Simulation summary

crystal & space group & system & lab value & functional & remark & result \\
\hline
InGaAlSb3(100) slab & Imm2, no. 44 & 4.4 Å film & - & HSE06 hybrid DFT & - & calculated energy gap 1.52 eV \\
hcp rhenium & P6_3/mmc, no. 194 & V_Re⁰ center, 48-atom cell & - & r2SCAN meta-GGA & - & mean outward NN displacement Δr around the defect -0.029 Å; largest displacement magnitude among host-lattice atoms 0.050 Å \\
Y2In(10-10) slab & P6_3/mmc, no. 194 & 9.2 Å film & - & DFT (PBE) & doubtful: it includes the strain energy of another functional's geometry & surface energy 1.13 J/m² \\
CoAgAl2 & P4/mmm & (110) surface, 8.1 Å film & - & DFT-LDA & - & electron work function 4.76 eV \\
ScGaAl6N8 & C2/m & neutral Al vacancy (site 2 of 3), 48-atom cell & - & revPBE & doubtful: the moment doesn't fit the electron count, so bands are partly filled on this k-mesh & M_tot per cell 1.13 μ_B; largest local magnetic moment (spin contribution) 0.232 μ_B \\
fcc palladium & - & - & plasma energy = 5.67 eV (from infrared Drude fit, optical) & PW91 & - & Drude ħω_p (rms average over x, y and z) 7.017 eV; product of resistivity and electron mean free path, averaged over directions 4.357 10⁻¹⁶ Ω m² \\
Pt3Ag2(001) slab & C2/m, no. 12 & 9.0 Å film & - & r2SCAN meta-GGA & - & surface energy 1.32 J/m² \\
Mg14SiBi & Amm2, no. 38 & V_Mg⁰ center (site 1 of 7), 32-atom cell, from the pure elements & - & DFT (PBE) & doubtful & defect formation enthalpy ΔHf 0.81 eV \\
CuAu-ordered Ga0.5Al0.5N & - & - & - & mBJ & - & calculated width of the largest electronic gap close to EF 3.753 eV; calculated E_gap (HOMO-LUMO) 3.753 eV \\
ZrO2 (zirconium dioxide) & P4_2/nmc, no. 137 & Bi_Zr center, 1 in 8 & - & DFT-LDA & - & substitutional energy 8.48 eV \\
AgInS2 (silver indium sulfide) & P3m1, no. 156 & (11-20) facet, 8.2 Å film & - & DFT (PBEsol) & - & ionization energy 5.66 eV \\
cristobalite-like boron phosphate & - & As_P center, 1 in 5 & - & r2SCAN meta-GGA & - & cell parameter a 4.383 Å; c lattice constant 6.698 Å; average nearest-neighbor distance at the 4-coordinate dopant site 1.688 Å; relative variation of the volume per atom 1.885 % \\
GaAlAs2 & P1 & - & - & DFT (PBEsol) & - & cell parameter a 4.027 Å; b 8.054 Å; c lattice constant 8.974 Å \\
NbSi3C4 & P3m1, no. 156 & - & - & DFT (PBEsol) & - & N(E) within ~0.2 eV of EF 0.316 states/eV per atom; isotropic shear modulus μ (Hill approximation) 103.6 GPa; E_Hill 267.2 GPa; elastic stiffness c11 424.6 GPa; elastic stiffness c12 114.0 GPa; elastic stiffness c13 85.10 GPa \\
ordered In0.5Al1.5O3 & R3, no. 146 & Zr_Al center (site 1 of 3), 1 in 12 & - & MACE-MPA-0+D3(BJ) (machine-learned potential) & - & substitutional energy 0.20 eV \\
KCrSbAsS7 & P1, no. 1 & - & - & r2SCAN meta-GGA & doubtful: it includes the strain energy of another functional's geometry & enthalpy of mixing ΔH_mix from the C2 end members KCrAs2S7 and KCrSb2S7 7.120 meV atom⁻¹ \\
Sc2Te3 & R-3m & neutral Sc vacancy, 35-atom cell & - & PBE+D3(BJ) & - & mean outward NN displacement Δr around the defect -0.072 Å; largest displacement magnitude among host-lattice atoms 0.110 Å \\
ordered Pd2Ge0.5Si0.5 & P-6, no. 174 & Ga_Ge center (site 3 of 3), 1 in 6 & - & DFT (PBEsol) & doubtful: it includes the strain energy of another functional's geometry & substitutional energy -0.21 eV \\
ferrite (iron) & - & (001) facet, 15.6 Å film & Fe (Im-3m): mean surface energy = 1.95 J/m² (in ultra high vacuum or helium) & DFT (PBE) & - & surface energy 2.48 J/m² \\
Zn2CdSn3O6 & Cm, no. 8 & - & - & DFT (PBE) & - & formation enthalpy -1.17 eV atom⁻¹ \\
Ta (tantalum) & Im-3m, no. 229 & (110) facet, 7.0 Å film & work function = 4.8 eV (bcc, (110) face) & DFT (PBEsol) & - & electron work function 4.88 eV \\
HfNF(110) slab & F-43m, no. 216 & 5.4 Å film & - & DFT (PBEsol) & - & electron affinity χ 2.26 eV \\
BiSbS3 & Cm, no. 8 & two-dimensional (2D) nanosheet, 1 layer & - & r2SCAN+D3(BJ) & - & mean nearest-neighbor separation 2.530 Å; separation of the outermost nuclei along the surface normal 6.694 Å; cell parameter a 3.839 Å; b 14.41 Å \\
LiTiO2(100) slab & I4_1/amd, no. 141 & 8.1 Å film & - & DFT (PBE) & - & electron work function 2.14 eV \\